First-principles data

When Co3 Cu1 (P4/mmm) is calculated with LDA, the net magnetic moment μ is 1.2 μB/atom.
We ran HSE06@PBE on bismuth orthoniobate (Cmmm) and found that its calculated lowest direct bandgap is 2.724 eV. As measured, BiNbO4 (P-1) has a band gap of 3.36 eV (powder, diffuse reflectance).
We ran PBE on C2 Na2 Pt1 (P-3m1) and found that its conduction-band effective mass is 0.14 mₑ.
When Pb2PH (P3m1) is calculated with PET-OMat-S (machine-learned potential) (remark: without LO-TO splitting), the top zone-centre optical mode is 494 cm-1.
We ran PBE on FeB-type titanium monosilicide (Pnma) (remark: doubtful: it includes the strain energy of another functional's geometry) and found that its ΔEf is -0.8 eV/atom. Experimentally, TiSi (Pnma) has a formation enthalpy of -39.2 kcal/mol, or -0.85 eV/atom (orthorhombic).
We ran MACE-MPA-0+D3(BJ) (machine-learned potential) on Al3 Ga1 In2 N6 (P31m) and found that its mean atomic volume is 12 Å³ per atom.
When CsH2PO4 (P21) (-0.8% biaxial strain in the (001) plane) is calculated with r2SCAN, the mean atomic volume is 15 Å³ per atom. Experimentally, unstrained CsH2PO4 (P21) has a volume of 14.64 Å³/atom (diffraction).
We ran PBE on Cr1 N3 Sr3 (P63/m) (+3% uniaxial strain along [1-100], other dimensions held) and found that its avg. NN distance rNN is 2.135 Å, its shortest Cr–neighbor distance in the first coordination shell is 1.724 Å and its largest Cr–ligand distance in the first coordination shell is 1.729 Å.
When CuAu-ordered Ga2PAs (P-4m2) is calculated with PBE, the mean atomic volume is 22 Å³ per atom.
When Fe6 Ni1 Pt1 (P4/mmm) (-1.5% uniaxial strain along [100], other dimensions held) is calculated with PBEsol, the net magnetic moment μ is 2.1 μB/atom.
When S1 Sn2 Te1 (C2/m) is calculated with PBEsol, the D_calc is 6.048 g/cc, the avg. NN distance rNN is 2.853 Å, the cell length a is 7.209 Å, the lattice parameter b is 13.22 Å, the lattice constant c is 7.343 Å and the angle between the a and c axes of the conventional cell is 110.8 degrees.
When Co2 K1 Zn9 (P6/mmm) (at 6 GPa) is calculated with LAK, the calculated bandgap energy is 0.0 eV.